Within MACE-MPA-0 (machine-learned potential), rhombohedral cobalt zinc telluride (CoZnTe$_{2}$) (space group R$\bar{3}$m, No. 166) is found to have a K$_{0}$ of 61 GPa.
Within PBEsol, L12 Pd$_{3}$Fe is found to have a K$_{0}$ of 200 GPa. In experiments on it, the bulk modulus is 183 GPa (atomically ordered cubic (Cu3Au type), high-pressure powder neutron diffraction).
Within PBE, cubic CdIn$_{2}$ intermetallic (space group Fm$\bar{3}$m, No. 225) is found to have a K$_{0}$ of 32 GPa.
Within PBEsol, Al4Sb3P (space group P-43m) (on the lattice of Ga4Sb3P) is found to have a K$_{0}$ of 67 GPa.
Within PBE, Li2AgTl (space group Fm-3m) (on the lattice of Li2AgSn) is found to have a K$_{0}$ of 41 GPa.
ZrTa2N3 (space group P-3m1) was studied in PET-OMAD-S (machine-learned potential), where its K$_{0}$ equals 289 GPa.
Within MACE-MPA-0 (machine-learned potential), rhombohedral calcium nickel oxide (CaNiO$_{2}$) (space group R$\bar{3}$m, No. 166) is found to have a K$_{0}$ of 146 GPa.
Within PET-OMAD-S (machine-learned potential), CdSnN2 (space group R3m) is found to have a K$_{0}$ of 116 GPa.
cubic Li$_{2}$PtGa intermetallic (space group F$\bar{4}$3m, No. 216) was studied in PBEsol, where its K$_{0}$ equals 92 GPa.
ScTl2GaSe4 (space group P2/m) was studied in PET-OMat-S (machine-learned potential), where its K$_{0}$ equals 42 GPa.
WB4 (space group Immm) was studied in PBEsol, where its K$_{0}$ equals 302 GPa. In the lab, WB4 (hexagonal hP10, P63/mmc) shows a bulk modulus of 262.5 GPa (single crystal, 295 K, single-crystal X-ray diffraction under pressure to 54 GPa).
Within PET-OMat-S (machine-learned potential), tetragonal tantalum vanadium nitride (Ta$_{3}$V$_{3}$N$_{4}$) (space group P4mm, No. 99) is found to have a K$_{0}$ of 292 GPa.
Within PET-OMAD-S (machine-learned potential), cubic Na$_{3}$AsSe$_{4}$ (space group I$\bar{4}$3m, No. 217) is found to have a K$_{0}$ of 23 GPa.
Within MACE-MPA-0 (machine-learned potential), tetragonal barium strontium hafnium oxide (Ba$_{2}$SrHf$_{3}$O$_{9}$) (space group P4/mmm, No. 123) is found to have a K$_{0}$ of 161 GPa.
Within SevenNet-l3i5 (machine-learned potential), rhombohedral MgIn$_{2}$GeO$_{6}$ (space group R3, No. 146) is found to have a K$_{0}$ of 143 GPa.
Within GFN1-xTB (tight binding), tetragonal Ga$_{3}$P$_{2}$As (space group I$\bar{4}$m2, No. 119) is found to have a K$_{0}$ of 65 GPa.
Within PBEsol, hexagonal RbMgBO$_{3}$ (space group P6$_{3}$/mmc, No. 194) is found to have a K$_{0}$ of 103 GPa.
Within AM05, B2 lithium auride is found to have a K$_{0}$ of 73 GPa.
Within PBE, Cu (space group Fm-3m) is found to have a K$_{0}$ of 138 GPa. Experimentally, Cu (Fm-3m) has a bulk modulus of 137 GPa (300 K).
rhombohedral yttrium scandium gallium nitride (YSc$_{3}$GaN$_{5}$) (space group R3m, No. 160) was studied in MACE-MPA-0+D3(BJ) (machine-learned potential), where its K$_{0}$ equals 198 GPa.
rhombohedral Zn$_{2}$SeTe (space group R$\bar{3}$m, No. 166) was studied in MACE-MPA-0 (machine-learned potential), where its K$_{0}$ equals 59 GPa.
Ba2SrZr3O9 (space group P4/mmm) was studied in rigid-ion Morse (force field), where its K$_{0}$ equals 181 GPa.
Within Stillinger-Weber (force field), rhombohedral cadmium zinc telluride (CdZn$_{4}$Te$_{5}$) (space group R3m, No. 160) is found to have a K$_{0}$ of 50 GPa.
PbCdS2 (space group P4/mmm) was studied in rVV10, where its K$_{0}$ equals 60 GPa.
Within EAM (force field), Fe2Pt3Ni3 (space group Pmm2) is found to have a K$_{0}$ of 189 GPa.
Within r2SCAN+D3(BJ), MgGeAs2 (space group I-42d) is found to have a K$_{0}$ of 63 GPa.
trigonal lanthanum aluminum indium nitride (LaAlInN$_{3}$) (space group P3m1, No. 156) was studied in PBEsol, where its K$_{0}$ equals 163 GPa.
Cu4Sn2SiGeO12 (space group R3) was studied in MACE-MPA-0 (machine-learned potential), where its K$_{0}$ equals 186 GPa.
In2TeSe (space group R3m) was studied in PBE+D3(BJ), where its K$_{0}$ equals 25 GPa.
Within SevenNet-0 (machine-learned potential), trigonal Hf$_{2}$N$_{2}$Se (space group P$\bar{3}$m1, No. 164) (in the Hf$_{2}$N$_{2}$S lattice) is found to have a K$_{0}$ of 205 GPa.
Within GFN1-xTB (tight binding), trigonal indium aluminum nitride (In$_{3}$AlN$_{4}$) (space group P3m1, No. 156) is found to have a K$_{0}$ of 80 GPa.
monoclinic lutetium indium nitride (Lu$_{3}$In$_{2}$N$_{5}$) (space group C2/m, No. 12) was studied in SevenNet-l3i5 (machine-learned potential), where its K$_{0}$ equals 174 GPa.